{"compound": "orthorhombic PdSi", "system": "ε_biax = +1.5% in the (010) plane", "method": "PBEsol", "mean atomic volume [Å^3/atom]": 15, "experiment": "unstrained PdSi (Pnma): volume = 14.51 Å³/atom (diffraction)"}
{"compound": "2H-CuAlO2", "space_group": "P63/mmc", "system": "+2.4% biaxial strain in the (0001) plane, other dimensions held", "method": "PBEsol+D3", "strain-induced change in total energy [meV/atom]": 12.28, "⟨σ∥⟩ (tension positive) [GPa]": 8.025}
{"compound": "Cd₃Mg₃S₅Se", "space_group": "P3m1", "method": "r2SCAN", "average electron effective mass [m_e]": 0.22}
{"compound": "GeMoSi₃Ti₃", "space_group": "Pmm2", "system": "ε_biax = +2.4% in the (001) plane", "method": "r2SCAN", "calculated band gap Eg [eV]": 0.0}
{"compound": "CdZnSi", "space_group": "P-6m2", "system": "at 8 GPa", "method": "PBE", "remark": "doubtful", "maximum first-shell bond length around silicon [Å]": 2.471}
{"compound": "ReSSe", "space_group": "P3̄m1", "system": "keeping the NbSSe lattice", "method": "PW91", "near-Fermi-level density of states (DOS, window half-width ≈ 0.2 eV) [states/eV per atom]": 1.081}
{"compound": "ordered Mg₀.₄Zn₀.₆O", "space_group": "Imm2", "system": "-4.5% [100] uniaxial strain", "method": "PBEsol", "remark": "doubtful", "reciprocal of the direction-averaged inverse hole effective mass [m_e]": 0.781}
{"compound": "Br₂CdI₂Mg", "space_group": "Pmm2", "system": "shear strain of +1.2% between the [010] and [001] directions", "method": "PBE+D3(BJ)", "strain-induced change in total energy [meV/atom]": 0.115, "shearing stress [GPa]": 0.084}